C$_{4}$H$_{3}$KO$_{4}$ (space group Pbcm, #57) | HSE | calculated minimum direct energy gap: 4.80 eV | calculated SOC-corrected band gap: 4.72 eV
PuBaLiO$_{3}$ (space group P2$_{1}$/m, #11) | r²SCAN | calculated minimum direct energy gap: 0.51 eV | calculated SOC-corrected band gap: 0.16 eV
Rb$_{4}$AtBr$_{3}$ (space group Cmmm, #65) | HSE | calculated minimum direct energy gap: 4.43 eV | calculated SOC-corrected band gap: 3.72 eV | calculated spin-orbit-corrected direct band-gap energy: 3.72 eV
Zn$_{4}$CdSe$_{5}$ (space group R3m, #160) | HSE | calculated minimum direct energy gap: 1.91 eV | calculated SOC-corrected band gap: 1.76 eV | calculated spin-orbit-corrected direct band-gap energy: 1.76 eV [observed: Cd0.2Zn0.8Se (alloy, zincblende, F-43m): band gap 2.37 eV (film, 300 K, spectroscopic ellipsometry)]
AlCaGeF (space group P4/nmm, #129) | HSE | calculated minimum direct energy gap: 0.31 eV | calculated SOC-corrected band gap: 0.24 eV | calculated spin-orbit-corrected direct band-gap energy: 0.24 eV
C$_{11}$H$_{9}$CeN$_{2}$O$_{7}$ (space group P-1, #2) | HSE | calculated minimum direct energy gap: 3.25 eV
MnLaCsCl$_{6}$ (space group P312, #149) | r2SCAN+U+rVV10 | calculated minimum direct energy gap: 4.29 eV
HfGe$_{2}$O$_{6}$ (space group C2/c, #15) | GW (G0W0 from r2SCAN) | calculated minimum direct energy gap: 7.07 eV | QP weight at the VBM: 0.78 | QP weight at the CBM: 0.84 | calculated SOC-corrected band gap: 7.04 eV | calculated spin-orbit-corrected direct band-gap energy: 7.07 eV